Calculated properties

[vdW-DF3-opt1] orthorhombic Pd3B2 (space group Imma, no. 74): average DOS within approximately ±0.2 eV of the Fermi level = 0.286 states/eV per atom
[SCAN+rVV10] L12 Fe3Ge, +1% uniaxial strain along [001]: average DOS within approximately ±0.2 eV of the Fermi level = 0.426 states/eV per atom, mean Fermi velocity ⟨vF⟩ = 4.974 10⁵ m/s, spin polarisation of the electronic states near the Fermi level = 11.87 %, largest single-site spin moment (m_max) = 2.633 μ_B, strain energy Es = 0.772 meV per atom, uniaxial stress (tension positive) = 1.832 GPa; vs measured: unstrained Fe3Ge (Pm-3m): ordered moment 2.2 μB (for Fe, magnetization and Mossbauer spectroscopy)
[DFT-PBEsol] hexagonal Ru9Ni (space group P-6m2, no. 187), -3.6% biaxial strain in the (0001) plane, other dimensions held: average DOS within approximately ±0.2 eV of the Fermi level = 0.813 states/eV per atom, strain energy Es = 98.14 meV per atom, average in-plane stress (σxx + σyy)/2 (tensile > 0) = -36.35 GPa
[TM] TiMo4 (space group C2/m): average DOS within approximately ±0.2 eV of the Fermi level = 0.622 states/eV per atom
[vdW-DF-cx] trigonal Sc3TiSn2N2 (space group P3m1, no. 156): average DOS within approximately ±0.2 eV of the Fermi level = 0.405 states/eV per atom
[DFT-PBEsol] hexagonal RhCu7 (space group P-6m2, no. 187), at 10 GPa: average DOS within approximately ±0.2 eV of the Fermi level = 0.386 states/eV per atom
[DFT (LDA)] UIrGa5 (space group P4/mmm), +1.5% uniaxial strain along [100], other dimensions held: average DOS within approximately ±0.2 eV of the Fermi level = 0.641 states/eV per atom
[DFT (r2SCAN)] tetragonal La2Fe2O3S2 (space group I4/mmm, no. 139), +2.4% uniaxial strain along [110] (remark: doubtful: two programs disagree under PBEsol): average DOS within approximately ±0.2 eV of the Fermi level = 0.272 states/eV per atom, spin polarisation of the electronic states near the Fermi level = -99.87 %, uniaxial stress (tension positive) = 3.883 GPa
[optB88-vdW] cubic KS (space group Fm-3m, no. 225): average DOS within approximately ±0.2 eV of the Fermi level = 3.599 states/eV per atom, mean Fermi velocity ⟨vF⟩ = 1.116 10⁵ m/s, structural energy difference relative to the P-62m form = 564.1 meV per atom
[SCAN] tetragonal HfZrAg (space group I4mm, no. 107): average DOS within approximately ±0.2 eV of the Fermi level = 0.429 states/eV per atom, mean Fermi velocity ⟨vF⟩ = 4.652 10⁵ m/s
[DFT-PBEsol] orthorhombic Ta5VRhSb (space group Pmm2, no. 25): average DOS within approximately ±0.2 eV of the Fermi level = 1.307 states/eV per atom, spin polarisation of the electronic states near the Fermi level = 2.86 %, Hill-averaged shear modulus GH = 77.85 GPa, modulus of elasticity (Hill average) = 208.0 GPa, largest single-site spin moment (m_max) = 0.188 μ_B, VRH Poisson's ratio = 0.336
[MS-PBEl] Nb4Mo3Ru2 (space group P-3m1): average DOS within approximately ±0.2 eV of the Fermi level = 0.604 states/eV per atom
[DFT (r2SCAN)] RhPdAs (space group P4/nmm): average DOS within approximately ±0.2 eV of the Fermi level = 0.144 states/eV per atom, Hill-averaged shear modulus GH = 40.16 GPa, modulus of elasticity (Hill average) = 111.5 GPa, C11 = 222.7 GPa, C12 = 132.1 GPa, C13 = 123.7 GPa
[DFT-PBEsol] orthorhombic GeSiC2 (space group Pmm2, no. 25): average DOS within approximately ±0.2 eV of the Fermi level = 0.266 states/eV per atom, mean Fermi velocity ⟨vF⟩ = 7.609 10⁵ m/s
[DFT-PBEsol] hexagonal PtNi7 (space group P-6m2, no. 187), +1.2% biaxial strain in the (0001) plane: average DOS within approximately ±0.2 eV of the Fermi level = 1.946 states/eV per atom, spin polarisation of the electronic states near the Fermi level = -80.15 %, largest single-site spin moment (m_max) = 0.719 μ_B, average in-plane stress (σxx + σyy)/2 (tensile > 0) = 4.666 GPa
[HSE12s] tetragonal MnPt3Ni4 (space group P4/mmm, no. 123), +1% biaxial strain in the (001) plane, other dimensions held (remark: not the ground state): average DOS within approximately ±0.2 eV of the Fermi level = 0.298 states/eV per atom, spin polarisation of the electronic states near the Fermi level = -33.44 %, largest single-site spin moment (m_max) = 4.106 μ_B